Computed values

[HSE06@PBE] In2GaP3 [I-4m2], (100) surface, 6.1 Å film: calculated energy band gap = 1.01 eV
[HSE06@PBE] aluminum orthoarsenate [I-4]: calculated energy band gap = 6.10 eV
[HSE06@PBE] sodium monosulfide [Pnma], (001) surface plane, 8.3-Å-thick slab: calculated energy band gap = 2.83 eV
[HSEsol] Sc2AsPO8 [I-4m2]: calculated energy band gap = 6.00 eV
[HSE06@PBE] Pb3SSeTe [P3m1], (11-20) surface, 6.4 Å film: calculated energy band gap = 0.79 eV
[RPBE+D3] SrAg2As2 (strontium silver arsenide) [I4/mmm]: calculated energy band gap = 0.00 eV
[PBE+D3] Al3PAs2 [P3m1]: calculated energy band gap = 1.42 eV
[LDA] Te2Se [P1] (remark: doubtful: the gap is so narrow that the bands may be crossed or inverted): calculated energy band gap = 0.03 eV
[HSE06@PBE] ordered Ga0.4Al0.6P0.4As0.6 [Cm]: calculated energy band gap = 2.12 eV
[HSE06] ordered Al0.75In0.25N [Cm], (010) surface plane, 4.8-Å-thick slab: calculated energy band gap = 2.22 eV
[r²SCAN+D3(BJ)] PtTe (platinum telluride) [R-3m], freestanding sheet, N = 2 layers: calculated energy band gap = 0.00 eV [observed: bulk PtTe (R-3m): band gap 0 eV (a metal, no gap)]
[HSE06@PBE] zinc monosulfide, (10-10)-oriented film, approximately 13 Å thick, with O on the outermost S sites: calculated energy band gap = 2.72 eV
[HSE06] Ge2Sc2Se2Te3 [Cm]: calculated energy band gap = 0.82 eV
[PBE+D3(BJ)] ordered AlSe0.5S0.5 [R3m], freestanding sheet, N = 3 layers: calculated energy band gap = 1.52 eV
[SCAN] CsTiBr3 (cesium titanium bromide) [P63/mmc]: calculated energy band gap = 0.00 eV
[PBE] ordered LiTa0.5Nb0.5O3 [R-3], (11-20) surface plane, 7.7-Å-thick slab: calculated energy band gap = 2.80 eV
[PW91] AlGaN2 [Pca21], (100) surface, 13.7 Å film: calculated energy band gap = 2.14 eV
[HSE06] ordered MgS0.25Se0.75 [R3m], (11-20) surface plane, 8.2-Å-thick slab: calculated energy band gap = 3.96 eV
[LDA] Cs2FI [R-3m]: calculated energy band gap = 3.18 eV
[optB88-vdW] AgCuO [P4322], (100) surface, 13.2 Å film: calculated energy band gap = 0.00 eV
[PBEsol] PdCrSb2, (10-10) film, about 7 Å thick, with Si for the outermost Sb: calculated energy band gap = 0.00 eV
[HSE06@PBE] SnSi2Ge3 [Imm2], (010) surface plane, 6.1 Å layer with hydrogen surface passivation: calculated energy band gap = 1.46 eV
[HSE06@PBE] Ag4WO4 (silver tungsten oxide) [I4/mmm], (001) surface plane, 4.8-Å-thick slab: calculated energy band gap = 2.93 eV
[PBE] palladium ditelluride [Pa-3], (001) surface plane, 6.7-Å-thick slab: calculated energy band gap = 0.19 eV [observed: bulk PdTe2 (P-3m1): band gap 0 eV (a metal, no gap)]